Zr4CuAs (P4/mcc), Li substituting for Cu, 1 in 4 | GAM | density of states within about 0.4 eV of the Fermi energy: 0.933 states/eV per atom
Ruddlesden-Popper TiSr2O4, Cd atom occupying a Ti lattice site, 1 of 5 replaced | DD-r2SCANH | theoretical widest gap in the density of states around EF: 2.608 eV | theoretical E_LUMO − E_HOMO: 1.105 eV | net magnetic moment of the simulation cell (spin only): 2 μ_B | largest single-site spin moment (m_max): 0.351 μ_B [experiment: undoped TiSr2O4 (I4/mmm): band gap 3.5 eV (powder, UV-Vis against BaSO4)]
alpha-RbN3, Sr atom occupying a Rb lattice site, 1 of 8 replaced | LDA (remark: doubtful) | net magnetic moment of the simulation cell (spin only): 0.001 μ_B | largest single-site spin moment (m_max): 0.000 μ_B
Rb2Sn2O3 (R-3m), Bi substituting for Sn, 12.5% Bi | TPSS (remark: doubtful) | net magnetic moment of the simulation cell (spin only): 0.410 μ_B | largest single-site spin moment (m_max): 0.107 μ_B
Mo5Ta4Ti (P4/mmm), (110) surface plane, 4.5-Å-thick slab | HISS | theoretical band gap: 0.00 eV
NiFeZr6 (Fmmm) | r²SCAN | density of states within about 0.4 eV of the Fermi energy: 0.917 states/eV per atom | spin polarization ratio near the Fermi energy: -10.71 % | largest single-site spin moment (m_max): 1.351 μ_B
MgZnBi (C2/m), sheet, 1 layer | r2SCAN+D3(BJ) (remark: doubtful) | electron work function: 4.11 eV
Al6GaBN8 (F-43m) | PBE0 | theoretical widest gap in the density of states around EF: 5.182 eV | theoretical E_LUMO − E_HOMO: 5.182 eV
SnIr2LaSb (Cmme), In atom occupying a Sn lattice site, 1 of 6 replaced | HSE | ΔE_sub: 0.39 eV
CoLa2Ba (R3m) | PET-OMat-S (machine-learned potential) | B0: 19 GPa
Hf4SbAs2P (P-6m2) | MACE-MPA-0 (machine-learned potential) (remark: without LO-TO splitting) | highest phonon wavenumber at q = 0 (without LO–TO splitting): 277 cm-1
Mg2MnCl6 (C2/m) | HISS | theoretical band gap: 5.90 eV